DFT results

Li8S3O (space group Pm-3m), +0.75% (001) biaxial strain / PBEsol / calculated energy band gap: 2.87 eV
Ba2LaTaO6 (space group C2/m) / HSE06@PBE / calculated lowest direct bandgap: 5.507 eV
VNb2N3 (space group C2/m) / PBEsol / electronic density of states near the Fermi level (within about 0.4 eV): 0.296 states/eV per atom
hafnium germanate (space group P-4m2) / MACE-MPA-0+D3(BJ) (machine-learned potential) (remark: without LO-TO splitting) / highest phonon wavenumber at q = 0 (without LO–TO splitting): 723 cm-1
AgMo (space group Cmmm), +1.6% (001) biaxial strain, out-of-plane dimension fixed / LDA / electronic density of states near the Fermi level (within about 0.2 eV): 0.722 states/eV per atom / mean Fermi velocity ⟨vF⟩: 5.543 10⁵ m/s / strain energy per atom: 12.67 meV atom⁻¹ / ⟨σ∥⟩ (tension positive): 8.050 GPa
VTaN2 (space group P-6m2), +2% (0001) biaxial strain, out-of-plane dimension fixed / r2SCAN (remark: without LO-TO splitting) / highest phonon wavenumber at q = 0 (without LO–TO splitting): 620 cm-1
Mg2Zn2S3Se (space group Amm2), -1% biaxial strain in the (100) plane / PW91 / hole effective mass mh* harmonically averaged over directions: 0.477 mₑ
Zn5MgO6 (space group R3), +2% (0001) biaxial strain, out-of-plane dimension fixed / PBE / calculated energy band gap: 1.30 eV
GaIn3N4 (space group Pm), -0.75% (001) biaxial strain / LDA / strain energy per atom: 1.512 meV atom⁻¹ / ⟨σ∥⟩ (tension positive): -1.990 GPa
In2PAs (space group R3m), -1.2% (0001) biaxial strain / PW91 (remark: doubtful: it includes the strain energy of another functional's geometry) / strain energy per atom: 1.869 meV atom⁻¹
TaVP2 (space group Pmm2) / PET-MAD-S 1.6 (machine-learned potential) / compression modulus: 173 GPa
Li2TaNbO6 (space group R-3), +1.6% biaxial strain in the (0001) plane / PBEsol / average electron effective mass: 0.60 mₑ
VMnInO6 (space group P4_2nm) / PBE+U / cell volume per atom: 11.0 Å³ per atom
potassium trifluorocobaltate(II) (space group P4/mmm) / HSE06 / maximum local spin moment: 2.784 μB; vs expt.: ordered moment 3.33 μB (powder, for Co, neutron diffraction)
V4CuLi3O12 (space group C2) / r2SCAN / maximum local spin moment: 0.000 μB
magnesium metasilicate (space group C2/m) / RPBE / hole effective mass mh* harmonically averaged over directions: 2.622 mₑ
α-PbO2-type tin(IV) oxide, +2% (010) biaxial strain / PBEsol / calculated energy band gap: 0.89 eV; vs expt.: SnO2 (Pbcn): band gap 3.74 eV (film, optical transmission)
aluminium (space group Im-3m) / r2SCAN+D3(BJ) / electronic density of states near the Fermi level (within about 0.2 eV): 0.380 states/eV per atom / mean Fermi velocity ⟨vF⟩: 16.72 10⁵ m/s
wurtzite InAs (space group P63mc) / PBEsol (remark: doubtful) / shear modulus (VRH average): 24.13 GPa / Young's modulus (Voigt–Reuss–Hill average): 63.24 GPa / single-crystal elastic constant C11: 89.43 GPa / single-crystal elastic constant C12: 45.12 GPa / single-crystal elastic constant C13: 30.60 GPa / single-crystal elastic constant C33: 109.3 GPa; vs expt.: InAs (F-43m): shear modulus 29.5 GPa (isotropic average of measured elastic constants), Young's modulus 74 GPa
GeSc2Te4 (space group I-4m2) / PBEsol (remark: without LO-TO splitting) / highest phonon wavenumber at q = 0 (without LO–TO splitting): 218 cm-1
Pb3SSe2 (space group C2/m), +2.4% (001) biaxial strain / r2SCAN (remark: doubtful) / ε⊥ (normal to the (001) plane): -2.474 %
TiZrHf2O8 (space group Pmm2), under uniaxial strain of +1.5% in the [100] direction / PBE / length of lattice vector a: 4.025 Å / unit-cell parameter b: 3.960 Å / cell length c: 10.33 Å / density ρ: 6.293 g/cm³ / nearest-neighbor distance averaged over all atoms: 2.031 Å / shortest Hf–neighbor distance in the first coordination shell: 2.049 Å
WTi (space group P4/mmm) / PBE / ΔHf: 0.15 eV atom⁻¹
magnesium titanium trioxide (space group P4mm) / PBEsol (remark: without LO-TO splitting) / highest phonon wavenumber at q = 0 (without LO–TO splitting): 809 cm-1; vs expt.: MgTiO3 (R-3): highest zone-centre phonon 714 cm⁻¹ (powder, 293 K, Raman spectroscopy)